YCu3AgZn2 in Fmm2
functional: AM05
density of states within about 0.4 eV of the Fermi level: 0.426 states/eV per atom

SrVO2 (strontium vanadium oxide) in R-3m
functional: r2SCAN
remark: not the ground state
volume: 13.0 Å³/atom

wurtzite MgSe in P63mc, -4.5% biaxial strain in the (10-10) plane
functional: BLYP
energy relative to the unstrained cell: 25.09 meV/atom
mean in-plane stress, positive in tension: -3.176 GPa

Co-Pd-Ag-In compound CoPdAgIn in Pmmm
functional: HISS
volume: 16.5 Å³/atom

Ca-Zr-Ag compound CaZr2Ag2 in I4/mmm
functional: rev-vdW-DF2
density of states within about 0.2 eV of the Fermi level: 1.058 states/eV per atom

InGaAsP in I2_12_12_1
functional: PBEsol
volume: 23.9 Å³/atom

Ru-Cu-Zn compound RuCuZn in P4/nmm
functional: LAK
theoretical band gap: 0.00 eV

La2SeSCl2 in Pmn2_1
functional: EV93
mean electron effective mass: 1.02 m_e

Ni-Sn compound NiSn4 in I4/mmm, -1.2% biaxial strain in the (001) plane
functional: HSE06
remark: doubtful
energy relative to the unstrained cell: 3.642 meV/atom

ordered CuBr1.5Cl0.5 in Pm
functional: rVV10
lowest optical phonon at the zone centre (negative if imaginary): 40.67 cm⁻¹

Au4In2SnBi3Sb2 in I-42m
functional: PET-MAD-S 1.6 (machine-learned potential)
highest zone-centre vibration of the computed cell: 141.6 cm⁻¹
energy of mixing from Au2InSn2Sb and Au2InBi2Sb in the P-4m2 structure: -5.193 meV/atom

ZnAsS in Pmn21
functional: r2SCAN+rVV10
formation energy: -0.29 eV/atom

ordered In0.25Al0.75As in P-43m
functional: DD-r2SCANH
theoretical band gap: 2.30 eV

CaNiS2 (calcium nickel sulfide) in Cmcm
functional: r2SCAN
density of states within about 0.2 eV of the Fermi level: 0.438 states/eV per atom

Ti-Ni-Cu compound TiNiCu2 in P4/nmm
functional: PBEsol
bulk modulus: 170 GPa

La6MnZnN2 (lanthanum manganese zinc nitride) in I4/mmm
functional: HSE06
remark: doubtful
bulk modulus: 49 GPa

PbCrF6 in R-3m
functional: r2SCAN
density: 6.058 g/cm³
mean distance to the nearest neighbour: 1.931 Å
lattice constant a: 7.167 Å
lattice constant c: 6.898 Å
mean distance from the Pb site to its 12 nearest neighbours: 2.725 Å

AgMgBi in F-43m, at 3 GPa
functional: rSCAN
density of states within about 0.2 eV of the Fermi level: 0.170 states/eV per atom
mean Fermi velocity: 8.669 10⁵ m/s

LuScIn in P4/nmm, on the lattice of LaScIn
functional: PBEsol
density of states within about 0.2 eV of the Fermi level: 1.516 states/eV per atom
Drude plasma energy (mean over directions): 2.371 eV
Drude plasma energy (in the basal plane): 2.455 eV
Drude plasma energy (along c): 2.193 eV
resistivity times mean free path, ρλ (mean over directions): 16.77 10⁻¹⁶ Ω m²
resistivity times mean free path, ρλ (in the basal plane): 17.04 10⁻¹⁶ Ω m²

MgGe2O5 in Cmcm
functional: HISS
theoretical smallest direct gap: 5.567 eV

Ti2FeIr2PtAl2 in P-4m2
functional: PBEsol
transverse speed of sound in a polycrystal: 3.121 km/s
elastic Debye temperature: 432.6 K

Mo-Rh-Al compound MoRh6Al in P4/mmm
functional: PBEsol
bulk modulus: 274 GPa

CaZrHf2O7 (calcium zirconium hafnium oxide) in C2
functional: PBEsol
volume: 15.2 Å³/atom

TlSe-type TlInTe2, at 1.5 GPa
functional: WC
volume: 29.8 Å³/atom
observed: TlInTe2 (I4/mcm) at ambient pressure: volume = 32.28 Å³/atom (diffraction)

BaSrCaFeS6 in F-43m
functional: r2SCAN+rVV10
theoretical band gap: 0.00 eV

V4GeSiN2 in P-6m2
functional: LDA (VWN)
theoretical band gap: 0.00 eV

Zr-Ni-Al compound Zr2NiAl in Pmm2
functional: PBEsol
volume: 17.5 Å³/atom

Fe-Ga compound Fe5Ga in Cmmm, -1.6% biaxial strain in the (001) plane
functional: MS-PBEl
net magnetic moment: 2.04 μB/atom

CsKRb2Br4F4 in Amm2
functional: PBEsol
mean electronic relative permittivity: 2.883
long-wavelength refractive index (mean over directions): 1.698

V3N in P6322, on the lattice of Fe3N
functional: HSE06
theoretical band gap: 0.00 eV
observed: unstrained V3N (phase not stated): band gap = 0 eV (metallic, no gap)

Ca2HgF6 (calcium mercury fluoride) in Immm
functional: SevenNet-0 (machine-learned potential)
volume: 14.3 Å³/atom

Sr2GaAuN (strontium gallium gold nitride) in P4/mmm
functional: PBEsol
lowest optical phonon at the zone centre (negative if imaginary): -28.24 cm⁻¹